Computed values

Q: What does SevenNet-0 (machine-learned potential) give for Nb3VSi2C2 (P3m1)?
A: The elastic constant C44 is 87.06 GPa, the Poisson's ratio (Hill average) is 0.363, the longitudinal speed of sound in a polycrystal is 6.498 km/s, the transverse speed of sound in a polycrystal is 3.011 km/s and the elastic Debye temperature is 422.9 K.

Q: What does r2SCAN+D3(BJ) give for CrB-type TaB?
A: The volume is 11.1 Å³/atom.
Experiment gives TaB (Cmcm) a volume of 11.21 Å³/atom (diffraction).

Task: estimate the rVV10 result for ZrPt2S2Se4 (C2/m).
Answer: volume 22.6 Å³/atom

Task: estimate the OFR2 result for CaRh2GaSi (I4mm).
Answer: energy of formation -0.86 eV/atom

Q: What does PET-MAD-S 1.6 (machine-learned potential) give for SrHfIrAl (F-43m)?
A: The energy of formation is -0.15 eV/atom.

Q: What does HISS give for CsYIn2Br6 (R3)?
A: The bulk modulus is 12 GPa.

Q: What does BEEF-vdW give for Rb2AuI (P4/mmm)?
A: The elastic Debye temperature is 112.0 K.

Task: estimate the r²SCAN result for Cu7Co (Fm-3m) (remark: not the ground state; without LO-TO splitting).
Answer: top optical phonon 269 cm-1

Task: estimate the HSE result for MgAg2SiSe4 (I-4).
Answer: elastic constant C13 43.62 GPa, elastic constant C33 62.22 GPa, elastic constant C44 20.77 GPa, Poisson's ratio (Hill average) 0.357, longitudinal speed of sound in a polycrystal 3.864 km/s and transverse speed of sound in a polycrystal 1.821 km/s

Task: estimate the GW (G₀W₀@HSE06) result for alpha-quartz SiO2 (P3_221).
Answer: calculated band gap 9.46 eV
Measurements on SiO2 (P3221) find a band gap of 9.0 eV (quartz, approximate).

Q: What does GGA-PBEsol give for CsYHgF6 (P312) (+2% strain along [0001], no Poisson relaxation)?
A: The energy relative to the unstrained cell is 0.532 meV/atom and the uniaxial stress, positive in tension is 0.379 GPa.

Task: estimate the HSE result for MgZn2In2Se6 (P1) ((100) in-plane biaxial strain of +2%).
Answer: longest distance from Zn to its first shell of neighbours 2.565 Å and strain normal to the (100) plane -1.520 %